First-principles data

[rev-vdW-DF2] FeCoSe2 (P-4m2): density of states within about 0.2 eV of the Fermi level = 0.487 states/eV per atom, mean Fermi velocity = 3.464 10⁵ m/s
[DFT-PBE] GaCu3Ni3Ta (Pmmm): density of states within about 0.2 eV of the Fermi level = 0.938 states/eV per atom
[DFT (LDA)] MnFeAlAs (P21), +2% uniaxial strain along [100]: density of states within about 0.2 eV of the Fermi level = 0.826 states/eV per atom, spin polarisation near the Fermi level = -35.18 %, largest spin moment on one atom = 1.830 μB
[WC] LiMg2 (P-3m1): density of states within about 0.2 eV of the Fermi level = 0.436 states/eV per atom
[optB88-vdW] ReSSe (P-6m2): density of states within about 0.2 eV of the Fermi level = 1.046 states/eV per atom
[DFT (LDA)] Ru3Pt2 (I4/mmm), keeping the Pt2Ni3 lattice: density of states within about 0.2 eV of the Fermi level = 1.035 states/eV per atom
[vdW-DF-cx] NbFeTe3 (P2_1/m), treated as non-magnetic: density of states within about 0.2 eV of the Fermi level = 0.901 states/eV per atom
[BLYP] CrTa2N3 (P-6m2), at 4 gigapascals (remark: doubtful): density of states within about 0.2 eV of the Fermi level = 0.526 states/eV per atom
[DFT-PBE] NiPd2PtSi4 (Pm), -0.75% (001) biaxial strain: density of states within about 0.2 eV of the Fermi level = 0.315 states/eV per atom, energy relative to the unstrained cell = 1.155 meV/atom, mean in-plane stress, positive in tension = -1.694 GPa
[DFT-PBEsol] alpha-Ti, at 2 gigapascals: density of states within about 0.2 eV of the Fermi level = 1.086 states/eV per atom, mean Fermi velocity = 2.723 10⁵ m/s
[optB88-vdW] HfTi3CN3 (R3m), +1% (0001) biaxial strain: density of states within about 0.2 eV of the Fermi level = 0.364 states/eV per atom, energy relative to the unstrained cell = 3.443 meV/atom, mean in-plane stress, positive in tension = 5.373 GPa
[DFT-PBEsol] ScNiO3 (P4mm) (remark: doubtful): density of states within about 0.2 eV of the Fermi level = 0.310 states/eV per atom
[DFT (LDA)] WCoSr2S6 (Fm-3m), at 8 gigapascals (remark: doubtful): density of states within about 0.2 eV of the Fermi level = 0.535 states/eV per atom, spin polarisation near the Fermi level = -6.22 %
[DFT-PBEsol] Pd2BaCS (P4mm): density of states within about 0.2 eV of the Fermi level = 0.334 states/eV per atom
[DFT-PBE] AlTa (R-3m): density of states within about 0.2 eV of the Fermi level = 0.634 states/eV per atom, mean Fermi velocity = 4.725 10⁵ m/s, shear modulus (Hill average) = 38.59 GPa, Young's modulus (Hill average) = 106.6 GPa, elastic constant C11 = 255.5 GPa, elastic constant C12 = 132.9 GPa
[DFT-PBE] Ni4FeLa (P-6m2), +2.4% (11-20) biaxial strain: density of states within about 0.2 eV of the Fermi level = 0.991 states/eV per atom, spin polarisation near the Fermi level = -60.66 %, largest spin moment on one atom = 2.577 μB; vs experimental value: unstrained Ni4FeLa (alloy, P6/mmm): ordered moment 2.11 μB (for Fe, 20 K, neutron powder diffraction)
[DFT-PBE] SiC (P6_3/mmc): density of states within about 0.2 eV of the Fermi level = 0.116 states/eV per atom
[r2SCAN+rVV10] WReSe4 (P-6m2), at 2 GPa: density of states within about 0.2 eV of the Fermi level = 0.381 states/eV per atom, spin polarisation near the Fermi level = 46.05 %, largest spin moment on one atom = 0.720 μB
[r2SCAN+D3(BJ)] WTaS2Se2 (P3m1), +1.2% (0001) biaxial strain: density of states within about 0.2 eV of the Fermi level = 0.407 states/eV per atom, energy relative to the unstrained cell = 4.464 meV/atom, mean in-plane stress, positive in tension = 2.993 GPa
[DFT-PBEsol] CuMgO2 (R-3m): density of states within about 0.2 eV of the Fermi level = 1.386 states/eV per atom, mean Fermi velocity = 1.293 10⁵ m/s, largest spin moment on one atom = 0.000 μB
[DFT-PBEsol] NiTiGe2 (Pmn2_1): density of states within about 0.2 eV of the Fermi level = 0.424 states/eV per atom
[DFT-PBEsol] GaCu3N (Pm-3m): density of states within about 0.2 eV of the Fermi level = 0.372 states/eV per atom
[WC] Ti3MoSi2Ge2 (Pmm2): density of states within about 0.2 eV of the Fermi level = 0.535 states/eV per atom
[MS2] MnP-type IrSi (Pnma), at 7.5 gigapascals: density of states within about 0.2 eV of the Fermi level = 0.349 states/eV per atom